| crystal | symmetry | case | method | remark | result | lab value |
|---|---|---|---|---|---|---|
| InAl2 | I4/mmm | at 4 GPa | GGA-PBEsol | - | wavenumber of the lowest-lying optical phonon at the Brillouin zone centre (negative if imaginary) 62.88 cm⁻¹ | - |
| HfN2W | P-6m2 | - | SCAN | - | electronic density of states near the Fermi level (within about 0.2 eV) 0.132 states/eV per atom | - |
| 1T-Se2Sn | - | - | HSE06@PBE | - | theoretical E_g^dir 1.451 eV | smallest direct gap = 1.62 eV (optical measurement) |
| TiW | Pm-3m | [111] axis strained by +2.4%, remaining dimensions unchanged | EAM (force field) | without LO-TO splitting | maximum zone-center phonon frequency (no LO-TO splitting) 248 cm⁻¹ | - |